Computed values

[AM05] BiSc2AlO6 (R3, no. 146), on the lattice of BiFe2AlO6: calculated lowest direct bandgap = 2.450 eV
[DFT-PBEsol] BGaAlP3 (Imm2, no. 44): calculated energy gap = 0.63 eV
[DFT-PBEsol] cubic PbTiO3 (Pm-3m): volume per atom = 12.1 A^3/atom [experiment: PbTiO3 (P4mm): volume = 12.62 Å³/atom (298 K, diffraction)]
[DFT-PBEsol] ZrTe2, 2D sheet, -0.5% uniaxial strain along a shortest lattice vector: softest optical mode frequency at q = 0 (negative if unstable) = 98.08 cm-1
[DFT-PBEsol] Ga2AlN3 (I-4m2, no. 119), +1.5% shear strain between [100] and [001] (remark: without LO-TO splitting): maximum zone-center phonon frequency (no LO-TO splitting) = 733 cm-1
[DFT-PBE] GeSb2Se4 (I-4m2, no. 119): volume per atom = 26.7 A^3/atom
[LAK] HfVTi2O8 (Cmm2, no. 35), -1% biaxial strain in the (100) plane: net magnetic moment μ = 0.08 μB/atom
[rigid-ion Morse (force field)] ordered Sn0.5Si0.5O2 (Cmmm, no. 65), -1.5% biaxial strain in the (001) plane: softest optical mode frequency at q = 0 (negative if unstable) = -229.5 cm-1
[DFT-PBEsol] MgHgZnO3 (Cm, no. 8), at 8 GPa: volume per atom = 12.7 A^3/atom
[PBE+D3(BJ)] Zn2PBr (R3m, no. 160): volumetric mass density = 4.301 g/cm^3, average nearest-neighbour interatomic distance = 2.360 Å, unit cell dimension a = 3.983 Å, c = 20.37 Å, average distance from the P site to its 4 nearest neighbors = 2.290 Å
[DFT-PBE] Pd5IrGeSi2 (Amm2, no. 38): volume per atom = 14.9 A^3/atom
[DFT (LDA)] Li2CuO2 (C2/c, no. 15): spin polarization near EF = -7.30 %
[DFT-PBEsol] GaAlO3 (R-3, no. 148), at 1.5 GPa: volume per atom = 9.1 A^3/atom
[DFT (r2SCAN)] marcasite FeS2, +3% biaxial strain in the (001) plane, other dimensions held: strain energy = 26.52 meV per atom, half-trace of the in-plane stress tensor (compression negative) = 10.12 GPa
[DFT-PBE] Sn2GeC (P-4m2): unit cell dimension a = 3.964 Å, c = 5.748 Å, volumetric mass density = 5.921 g/cm^3, average nearest-neighbour interatomic distance = 2.385 Å, shortest Ge–neighbor distance in the first coordination shell = 2.599 Å, longest Ge bond length in the first coordination shell = 2.599 Å
[DFT-PBEsol] NbW (Cmmm, no. 65): volume per atom = 16.4 A^3/atom
[DFT-PBE] NiO2 (Cmcm), on the lattice of CuO2: N(E) within ~0.2 eV of EF = 0.627 states/eV per atom
[PBE+D3] ordered Ge0.5Si2.5N4 (I-4, no. 82): calculated energy gap = 3.59 eV
[SevenNet-l3i5 (machine-learned potential)] ScPb2NbO6 (P4/mmm, no. 123): volume per atom = 13.9 A^3/atom
[DFT-PBE] BaSrVSnO6 (P3m1, no. 156): volume per atom = 15.7 A^3/atom
[PET-OMAD-S (machine-learned potential)] Cd2Zn2STe3 (Pm): formation energy = -0.39 eV atom⁻¹
[DFT (LDA)] WTiSSe3 (P3m1, no. 156) (remark: doubtful: it includes the strain energy of another functional's geometry): formation energy = -0.89 eV atom⁻¹
[DFT-PBE] ordered W0.25Mo0.75Te2 (Imm2, no. 44), -1% biaxial strain in the (010) plane: calculated energy gap = 0.69 eV
[WC] Al2TaNbO8 (Cm), +1.5% biaxial strain in the (001) plane: strain energy = 6.285 meV per atom, half-trace of the in-plane stress tensor (compression negative) = 5.509 GPa